* ordered In0.5Ga0.5S0.375Se0.625 (space group P3m1, #156), +6.75% [1-100]/[0001] shear strain: RPBE+D3 (remark: doubtful: the cell's symmetry or starting geometry may have kept it from a lower structure) hole mass (harmonic mean over directions) 0.295 m_e
* ordered W0.75Mo0.25O3 (space group P4mm, #99), +1.6% isotropic strain within the (001) plane: PBE strain normal to the (001) plane -1.542 %
* PtCu3Al8 (space group C2): PBE volume 15.3 Å³ per atom
* TiWO5 (space group Pmm2), on the lattice of HfWO5: PBE calculated smallest direct gap 0.692 eV
* ordered ReSe1.5Te0.5 (space group P-3m1, #164): optB88-vdW formation energy 0.06 eV per atom
* tetragonal iron telluride: LDA net magnetic moment 1.00 μB per atom
* titanium dioxide (space group P3121, #152): r2SCAN+rVV10 calculated band gap 3.90 eV [measured: TiO2 (anatase, I41/amd): band gap = 3.2 eV (bulk)]
* GeSe, sheet, on the lattice of GeS: HSE06@PBE calculated band gap 0.96 eV
* bcc rubidium: optB88-vdW volume 84.8 Å³ per atom [measured: volume = 87.10 Å³/atom (5 K, diffraction)]
* Pb2CoReO6 (space group I4/m): SevenNet-0 (machine-learned potential) (remark: without LO-TO splitting) highest zone-center phonon frequency 666 cm⁻¹
* lead strontium tin oxide PbSrSn2O6 (space group P-6m2, #187): HSE06@PBE calculated band gap 4.03 eV
* Ga3Al4P2As5 (space group Cm, #8), -3% isotropic strain within the (010) plane: GFN1-xTB (tight binding) volume 21.5 Å³ per atom
* hafnium tantalum titanium silicide HfTaTi2Si4 (space group Pmm2, #25), pressure: 3 GPa: MACE-MPA-0 (machine-learned potential) volume 15.3 Å³ per atom
* sodium manganese arsenide NaMnAs (space group P4/nmm, #129), -1.2% isotropic strain within the (110) plane: TASK net magnetic moment 0.00 μB per atom
* BaAl2SnO6 (space group P4/mmm): LAK calculated band gap 0.00 eV
* CdGe2Cl6 (space group P-3m1, #164): rVV10 density 3.371 g/cm³, mean distance to the nearest neighbour 2.706 Å, lattice constant a 3.921 Å, lattice constant c 17.40 Å, mean distance from the Cl site to its 3 nearest neighbours 2.706 Å
* Al3P2Sb (space group P3m1, #156), in the unit cell of Ga3P2Sb: PBE lowest optical phonon at the zone centre (negative if imaginary) 61.90 cm⁻¹
* Sr3WV2O9 (space group P63/mmc): PBE+U lattice constant a 5.676 Å, lattice constant c 14.22 Å
* PtCoO2 (space group R-3m): PBEsol volume 10.1 Å³ per atom
* Al2NP (space group P3m1, #156), -1% isotropic strain within the (0001) plane: LDA (remark: without LO-TO splitting) highest zone-center phonon frequency 651 cm⁻¹
* ordered Mg0.5Zn0.5O (space group P-6m2, #187), +0.8% axial strain in the [0001] direction: r2SCAN volume 11.2 Å³ per atom
* cubic calcium ruthenium trioxide, in the unit cell of SrRuO3: PBE density of states within about 0.2 eV of the Fermi level 0.405 states/eV per atom, spin polarisation near the Fermi level -11.50 %
* ZrGe3O8 (space group C222, #21): MACE-MPA-0 (machine-learned potential) volume 11.9 Å³ per atom
* titanium zirconium oxide TiZr2O6 (space group P-3m1, #164): PBE density 5.676 g/cm³, mean distance to the nearest neighbour 2.129 Å, lattice constant a 3.579 Å, lattice constant c 8.604 Å, mean distance from the Ti site to its 8 nearest neighbours 2.125 Å